r²SCAN run on Mn₃CN (I4mm, no. 107) finished: energy difference ΔE = E(AFM) − E(FM) with both states in the same structure = -186.3 meV per magnetic atom, change in the magnetic energy difference (antiparallel minus parallel) per 1% volume increase = -4.36 meV per magnetic atom, relative volume excess of the ferromagnetic state over the antiparallel spin state = -2.69 %, ferromagnetic moment size normalised to that in the antiparallel configuration = 0.96
HSE06 run on CuMnTeO₆ (P4₂nm, no. 102) finished: magnetization M = 0.2 Bohr magnetons per atom
r²SCAN run on iron sesquisulfide (Cc, no. 9) finished: mean atomic volume = 22 Å^3/atom
HSE06 run on KCdSb (P4/nmm) finished: calculated smallest valence-to-conduction band separation at the same k-point = 0.34 eV
PBE run on L12 TmTl₃ finished: heat of formation = -0.2 eV atom⁻¹
r²SCAN run on LaWN3 (Cmcm) finished: heat of formation = -1.2 eV atom⁻¹
an independent-particle absorption spectrum (PBE, shifted to HSE06's gap) run on NaTbS₂ (R-3m, no. 166), gap: HSE06, wavelength: 589, thickness: 500 finished: Abbe's number = 14.5
r²SCAN run on Fe₂Co₂Al (R-3m, no. 166) finished: energy difference ΔE = E(AFM) − E(FM) with both states in the same structure = 206.3 meV per magnetic atom, change in the magnetic energy difference (antiparallel minus parallel) per 1% volume increase = -1.39 meV per magnetic atom, relative volume excess of the ferromagnetic state over the antiparallel spin state = -0.89 %, ferromagnetic moment size normalised to that in the antiparallel configuration = 1.03
r²SCAN run on RuSb (P6₃/mmc, no. 194), along: 0 0 1 finished: elongation at peak tensile stress = 15 %
r²SCAN run on Zr4Ni4Si7 (I4/mmm) finished: heat of formation = -0.8 eV atom⁻¹
DFT (HSE06) run on Fe5O7 (Cm) finished: Eg (HSE06 starting point for G₀W₀) = 0.82 eV
HSE06 run on LiCdAlP2 (P-4m2) finished: calculated smallest valence-to-conduction band separation at the same k-point = 1.92 eV
PBE run on V7Ga (Pm-3) finished: magnetization M = 0.0 Bohr magnetons per atom
PBE run on lithium hexafluoromolybdate(IV) (P4₂/mnm, no. 136) finished: mean atomic volume = 12 Å^3/atom [experiment: volume = 11.21 Å³/atom (diffraction)]
r2SCAN+D4 run on C₅H₈O₄Se₂ (P1, no. 1) finished: D_calc = 2.12 g cm⁻³
r²SCAN run on La₄Pt₃Ge₄ (C2/m, no. 12) finished: mean atomic volume = 23 Å^3/atom